First-principles data

monoclinic VNi₁₅Si₈O₃₂ [Cm, No. 8]
functional: r²SCAN+U
G: 96 GPa
modulus of elasticity: 252 GPa

trigonal IrZn₂AgO₄ [P3̄m1, No. 164]
functional: r2SCAN
G: 37 GPa
modulus of elasticity: 104 GPa

orthorhombic YF3 [Pnma]
functional: r2SCAN
G: 56 GPa
modulus of elasticity: 145 GPa

cubic Fe₂HgO₄ [Fd3̄m, No. 227]
functional: r²SCAN+rVV10
G: 39 GPa
modulus of elasticity: 108 GPa

tetragonal GeSeS [P4₂/nmc, No. 137]
functional: r²SCAN+D4
G: 10 GPa
modulus of elasticity: 26 GPa

L21 AlCu₂Sc
functional: r2SCAN
G: 57 GPa
modulus of elasticity: 147 GPa

triclinic AlLiSi₃O₈ [P1̄, No. 2]
functional: r2SCAN
G: 39 GPa
modulus of elasticity: 100 GPa

MoBe2 [I4/mmm]
functional: r2SCAN
G: 74 GPa
modulus of elasticity: 195 GPa

orthorhombic ZnMg₃S₄ [Pmn2₁, No. 31]
functional: r2SCAN
G: 23 GPa
modulus of elasticity: 62 GPa

monoclinic Zr₆Bi₂O₁₅ [P2₁, No. 4]
functional: r2SCAN
G: 61 GPa
modulus of elasticity: 156 GPa

orthorhombic Ta₃SiC [Cmcm, No. 63]
functional: r2SCAN
G: 134 GPa
modulus of elasticity: 343 GPa

rhombohedral Au₃Ti₃C₂ [R3̄m, No. 166]
functional: r2SCAN
G: 73 GPa
modulus of elasticity: 193 GPa

Pt6SnBi [I4mm]
functional: r2SCAN
G: 38 GPa
modulus of elasticity: 105 GPa

hexagonal Zr₅Si₃O [P6₃/mcm, No. 193]
functional: r2SCAN
G: 104 GPa
modulus of elasticity: 256 GPa

hexagonal V₂Ti₃Si₃ [P6₃/mcm, No. 193]
functional: PBEsol
G: 95 GPa
modulus of elasticity: 240 GPa

C11b NbSi₂
functional: r2SCAN
G: 141 GPa
modulus of elasticity: 335 GPa
observed: NbSi2 (P6222): shear modulus 153.2 GPa (single crystal, resonant ultrasound spectroscopy), Young's modulus 362.8 GPa

monoclinic Cu₂BiO₃ [P2₁/m, No. 11]
functional: r²SCAN+U+rVV10
G: 20 GPa
modulus of elasticity: 55 GPa

trigonal Al₂Fe₃O₂N [P3̄m1, No. 164]
functional: r2SCAN
G: 91 GPa
modulus of elasticity: 234 GPa

tetragonal Ga₃Ir₄Cs [P4/mmm, No. 123]
functional: r²SCAN+rVV10
G: 18 GPa
modulus of elasticity: 47 GPa

rhombohedral Sn₃Sc₂Br₁₂ [R3c, No. 161]
functional: r²SCAN+rVV10
G: 9 GPa
modulus of elasticity: 24 GPa

hexagonal Ni₃Lu₄Si₃I [P6̄m2, No. 187]
functional: r2SCAN
G: 36 GPa
modulus of elasticity: 96 GPa

orthorhombic Ru₂NiSc₂Si [Cmcm, No. 63]
functional: PBEsol
G: 68 GPa
modulus of elasticity: 182 GPa

tetragonal Pt₂HfMgSb₂ [P4̄m2, No. 115]
functional: r²SCAN+rVV10
G: 56 GPa
modulus of elasticity: 145 GPa

orthorhombic In₂Ba₂O₅ [Pnma, No. 62]
functional: r²SCAN+U
G: 42 GPa
modulus of elasticity: 112 GPa